{"formula": "LuMn2Si2", "sg": "I4/mmm", "xc": "r2SCAN", "ΔH_f [eV/atom]": -0.61}
{"formula": "LiScRhBi", "sg": "F-43m", "xc": "r2SCAN", "volume per atom [Å3/atom]": 17.5}
{"formula": "ZnMnC2O6", "sg": "R-3", "case": "start: r²SCAN", "xc": "G0W0@r2SCAN", "G0W0 quasiparticle band gap (r2SCAN starting point) [eV]": 5.96, "spin-conserving E_g^dir (G0W0/r²SCAN) [eV]": 6.08, "CBM exchange splitting ΔE_ex (G₀W₀/r²SCAN) [eV]": 0.00, "exchange splitting of the valence band maximum from G₀W₀ on top of r²SCAN [eV]": 0.00}
{"formula": "MoVCl6", "sg": "R-3", "xc": "r2SCAN+U+rVV10", "largest atomic magnetic moment [Bohr magnetons]": 2.16, "μ_0M [T]": 0.34, "energy of the lowest non-ferromagnetic order relative to the ferromagnetic state [meV per magnetic atom]": 8}
{"formula": "Li2AuBi", "sg": "P-3m1", "xc": "r2SCAN", "E_hull (compound itself excluded from the hull) [meV atom⁻¹]": 50, "N(E_F) [per eV per atom]": 0.18}
{"formula": "Sn3RhRb", "sg": "P63/mmc", "xc": "r2SCAN+rVV10", "bulk modulus B [GPa]": 55}
{"formula": "Fe2AgOCl5", "sg": "Cm", "xc": "r2SCAN+U+rVV10", "magnetic moment [Bohr magnetons per atom]": 0.00}
{"formula": "ScCs3O3", "sg": "C2/m", "xc": "r2SCAN", "magnetic moment [Bohr magnetons per atom]": 0.00}
{"formula": "PdRhH3", "sg": "R3m", "xc": "PBEsol", "ρ_calc [g cm⁻³]": 9.20, "N(E_F) [per eV per atom]": 0.24}
{"formula": "Pt2CuLaSe4", "sg": "P42/mmc", "xc": "r2SCAN+rVV10", "ΔH_f [eV/atom]": -0.86}
{"formula": "InCsBr2", "sg": "Cmcm", "xc": "r2SCAN+rVV10", "ρ_calc [g cm⁻³]": 4.67, "E_coh [eV/atom]": 2.96}
{"formula": "Rh3TiTe6", "sg": "P-31c", "xc": "r2SCAN", "ΔH_f [eV/atom]": -0.56}
{"formula": "CoLi2GeO4", "sg": "Pmn21", "xc": "r2SCAN", "largest atomic magnetic moment [Bohr magnetons]": 2.44, "μ_0M [T]": 0.00, "energy of the lowest non-ferromagnetic order relative to the ferromagnetic state [meV per magnetic atom]": -6.4}
{"formula": "ReTiBa2O6", "sg": "P63mc", "xc": "r2SCAN", "theoretical bandgap energy [eV]": 0.65}
{"formula": "GaRuZr", "sg": "P-62m", "xc": "PBE", "bulk modulus B [GPa]": 156}
{"formula": "EuCa4O5", "sg": "I4/m", "xc": "r2SCAN", "ΔH_f [eV/atom]": -3.15}
{"formula": "ScAgSe2", "sg": "C2", "xc": "r2SCAN+rVV10", "ΔH_f [eV/atom]": -1.26}
{"formula": "ditungsten trinitride", "sg": "P-4m2", "xc": "r2SCAN", "magnetic moment [Bohr magnetons per atom]": 0.00}
{"formula": "Rh2Ca2As", "sg": "Fdd2", "xc": "r2SCAN", "G [GPa]": 33, "tensile modulus [GPa]": 86}
{"formula": "BaTeO3", "sg": "R3c", "xc": "r2SCAN+rVV10", "volume per atom [Å3/atom]": 17.3, "observed": "BaTeO3 (P21/m): volume 18.76 Å³/atom (diffraction)"}
{"formula": "freieslebenite (PbAgSbS3)", "xc": "r2SCAN", "volume per atom [Å3/atom]": 24.7, "observed": "volume 23.82 Å³/atom (diffraction)"}
{"formula": "TaBaCsTe4", "sg": "P21/m", "xc": "PBE", "ρ_calc [g cm⁻³]": 5.08, "E_hull (compound itself excluded from the hull) [meV atom⁻¹]": 5, "E_coh [eV/atom]": 3.86}
{"formula": "KCuSe", "sg": "P63/mmc", "case": "gap: HSE06, wavelength: 808, thickness: 500", "xc": "r2SCAN", "theoretical Kane parameter E_p for the transition across the lowest direct bandgap [eV]": 3.65}
{"formula": "Li4TeO5", "sg": "I4/m", "xc": "r2SCANh", "volume per atom [Å3/atom]": 9.1, "observed": "Li4TeO5 (P-1): volume 9.12 Å³/atom (diffraction)"}